First-principles data

Be<sub>2</sub>MgN<sub>2</sub>(10-11) surface (P-3m1), 9.1 Å film | HISS | electron affinity 0.9 eV
ZnCu<sub>7</sub> (Fm-3m), substitutional gallium on the zinc site, 1 in 4 | PET-OMat-S (machine-learned potential) | substitution energy -0.2 eV
LaZr8 (I4/mmm) | GGA-PBEsol | volume 23 Å³/atom
Zr2Pd2AlSb (I-42d) | HSE06 hybrid DFT (remark: doubtful: it includes the strain energy of another functional's geometry) | energy of formation -1.0 eV/atom
MnK<sub>2</sub>Cl<sub>6</sub> (Fm-3m) | HSE06 hybrid DFT | volume 27 Å³/atom; vs observed: volume 24.92 Å³/atom (diffraction)
Nb<sub>4</sub>TaC<sub>5</sub> (R-3m), neutral carbon vacancy (site 1 of 3), 40-atom cell, from the pure elements | PET-OMAD-S (machine-learned potential) | defect formation energy -0.1 eV
InZnAuBa (R3m) | DFT-LDA | density of states within about 0.2 eV of the Fermi level 0.709 states/eV per atom | mean Fermi velocity 4.133 10⁵ m/s
CuAgCo<sub>2</sub> (I4/mmm), neutral silver vacancy, 36-atom cell | r2SCAN meta-GGA | density of states within about 0.4 eV of the Fermi level 0.598 states/eV per atom | spin polarisation near the Fermi level -54.72 % | net spin moment of the cell 34.03 μB | largest spin moment on one atom 2.042 μB
NiAs-type SnPt, substitutional vanadium on the tin site, 1 in 16 | r2SCAN meta-GGA (remark: doubtful: the run may have ended in a false, metastable or unconverged electronic or spin state) | density of states within about 0.4 eV of the Fermi level 0.408 states/eV per atom | spin polarisation near the Fermi level 14.06 % | net spin moment of the cell 2.372 μB | largest spin moment on one atom 2.220 μB
ZnWO4 (P21/c), (010) surface, 4.7 Å film | HSE06 hybrid DFT | computed smallest direct gap 4.565 eV
Y<sub>8</sub>CP<sub>3</sub>S<sub>4</sub> (R-3m), substitutional lanthanum on the yttrium site (next to 1 C, 2 P and 3 S), 1 in 16 | GGA-PBEsol | substitution energy 0.4 eV
Cu<sub>5</sub>Co<sub>2</sub>(100) surface (C2/m), 8.2 Å film | vdW-DF-cx | work function 4.7 eV
CdPb<sub>5</sub>S<sub>6</sub>(10-10) surface (P-3m1), 3.6 Å film | GGA-PBEsol | surface energy 0.5 J/m2
Co<sub>2</sub>RuGeSi<sub>2</sub>(110) surface (P4mm), 4.1 Å film | HSE06 hybrid DFT | computed band gap 0.0 eV
Ir<sub>3</sub>S<sub>8</sub> (R-3) | HSE06 hybrid DFT (remark: doubtful: it includes the strain energy of another functional's geometry) | energy of formation -0.4 eV/atom
Ir<sub>2</sub>YLaP<sub>2</sub>O<sub>2</sub> (P4mm), substitutional selenium on the phosphorus site (site 1 of 2), 1 in 8 | GGA-PBEsol | substitution energy 1.1 eV
PbK<sub>2</sub>SeTe(010) surface (P2<sub>1</sub>/m), 13.5 Å film | PBEsol+D3 | ionization energy 4.0 eV
Hg<sub>3</sub>SnS<sub>4</sub> (I-42m), substitutional copper on the tin site, 1 in 4 | r2SCAN meta-GGA | lattice constant a 5.952 Å | lattice constant c 11.95 Å | mean distance from the doped site to its 4 nearest neighbours 2.305 Å | change in volume per atom -4.801 %
AlZn<sub>7</sub>Sr<sub>2</sub> (C222), substitutional calcium on the strontium site, 1 in 6 | HSE06 hybrid DFT | substitution energy 0.0 eV
SrMg2Ti2O7 (Imm2), neutral Sr interstitial, 24-atom cell | r2SCAN meta-GGA | largest shift of a host atom 1.229 Å
AgAu<sub>8</sub>(110) surface (I4/mmm), 6.1 Å film | DFT-LDA (remark: doubtful: it includes the strain energy of another functional's geometry) | surface energy 1.6 J/m2
La2Sc2HfZrPt4 (C222) | vdW-DF-cx | density of states within about 0.4 eV of the Fermi level 0.831 states/eV per atom
γ-Ni, vanadium on a lattice site, 1 in 27 | r2SCAN meta-GGA | spin polarisation near the Fermi level -67.96 % | largest spin moment on one atom 0.796 μB
ZnRh<sub>3</sub>W<sub>2</sub> (P4/mmm), neutral zinc vacancy, 24-atom cell, from the pure elements | GGA-PBEsol | defect formation energy 2.5 eV